Computed values

When BiVO3 (P4mm) (on the lattice of BiNiO3) is calculated with DFT-PBE, the net moment is 0.4 μB per atom.
When Na2Ti4Cr2O13 (C2/m) is calculated with DFT-r2SCAN, the net moment is 0.2 μB per atom.
We ran DFT-PBE on RuRhCo2 (Cmmm) (-0.8% biaxial strain in the (001) plane) and found that its net moment is 0.5 μB per atom.
We ran PBE+U on Eu2Cu3As4 (Ibam) and found that its net moment is 1.5 μB per atom.
We ran DFT-r2SCAN on Sb4CoNi3O12 (P-1) and found that its net moment is 0.1 μB per atom.
When Cu2CdSnO4 (P-3m1) is calculated with DFT-r2SCAN, the net moment is 0.1 μB per atom.
We ran HSEsol on Sr2MnFeO6 (P4/mmm) (+2.25% shear strain between [110] and [001]) and found that its net moment is 0.7 μB per atom.
When NiPt (R-3m) is calculated with DFT-PBE, the net moment is 0.5 μB per atom. Experiment gives NiPt (disordered, Fm-3m) a saturation moment per atom of 0.25 μB (disordered, vibrating sample magnetometer).
We ran DFT-r2SCAN on FePtNi6 (Fm-3m) and found that its net moment is 1.0 μB per atom.
When Ca2CuFe2P4 (Ibam) is calculated with DFT-PBE, the net moment is 0.0 μB per atom.
We ran DFT-PBE on K2AgCoF6 (Fm-3m) (+1% biaxial strain in the (001) plane, other dimensions held) (remark: doubtful: the cells may differ in a second way, such as a distortion that only some of them made, so their differences needn't come from the stated change) and found that its net moment is 0.3 μB per atom.
We ran DFT-PBE on Li2NiW2O8 (P-1) (+2% biaxial strain in the (010) plane) and found that its net moment is 0.2 μB per atom.
We ran DFT-PBE on Fe2CoPt (Pmm2) and found that its net moment is 2.0 μB per atom.
We ran DFT-PBE on HfWTi2O8 (P-4m2) (+3% biaxial strain in the (110) plane, other dimensions held) and found that its net moment is 0.1 μB per atom.
We ran DFT-HSE06 on Hf2TiWO8 (Pmmm) and found that its net moment is 0.2 μB per atom.
When Li3FeN2 (Ibam) (+5.4% shear strain between [001] and [100]) is calculated with DFT-PBE, the net moment is 0.2 μB per atom.
When CrNbS2Se2 (P2/m) (+2.4% uniaxial strain along [010]) is calculated with rev-vdW-DF2, the net moment is 0.4 μB per atom.
When W2RhCo5 (Amm2) (+1% biaxial strain in the (100) plane) is calculated with DFT-PBEsol, the net moment is 0.2 μB per atom.
We ran DFT-r2SCAN on CoCuAl2 (R3m) and found that its net moment is 0.4 μB per atom.
When ScBi2FeO6 (R3) (+2% biaxial strain in the (0001) plane, other dimensions held) is calculated with PBEsol+U, the net moment is 0.5 μB per atom.
When Ta4VCr2N7 (C2/m) is calculated with DFT-r2SCAN, the net moment is 0.5 μB per atom.
We ran DFT-r2SCAN on Li3Co4NbO8 (C2/m) and found that its net moment is 0.0 μB per atom.
We ran DFT (LDA) on V3Fe3Co2 (P-4m2) (+1% biaxial strain in the (001) plane) and found that its net moment is 1.0 μB per atom.
We ran DFT-r2SCAN on CoVOF5 (P31) and found that its net moment is 0.4 μB per atom.
We ran DFT (LDA) on MnGeN2 (P3m1) (-2% biaxial strain in the (0001) plane) (remark: not the ground state) and found that its net moment is 0.5 μB per atom.
When Na2CrOF4 (Cmcm) is calculated with DFT-r2SCAN, the net moment is 0.2 μB per atom.
When Heusler MnRu2Si (Fm-3m) (-1.5% biaxial strain in the (001) plane) is calculated with DFT-PBEsol, the net moment is 0.8 μB per atom.
When Gd3Ir7Au2 (R-3m) is calculated with PBE+U, the net moment is 1.7 μB per atom.
We ran WC on L10 NiFe (P4/mmm) (-0.5% biaxial strain in the (001) plane) and found that its net moment is 1.6 μB per atom. When unstrained Fe0.5Ni0.5 (alloy, Fm-3m) is measured, the saturation moment per atom is 1.65 μB (magnetisation).
When FeGa2Te4 (P-42m) (+3% biaxial strain in the (001) plane) is calculated with DFT-r2SCAN (remark: not the ground state), the net moment is 0.6 μB per atom.
When Re2O4Cl5 (P1) (-0.75% biaxial strain in the (001) plane) is calculated with DFT-r2SCAN, the net moment is 0.1 μB per atom.
We ran DFT-PBEsol on Co3Ni3Cd2N2 (Pmmm) (+1.5% uniaxial strain along [100]) and found that its net moment is 0.3 μB per atom.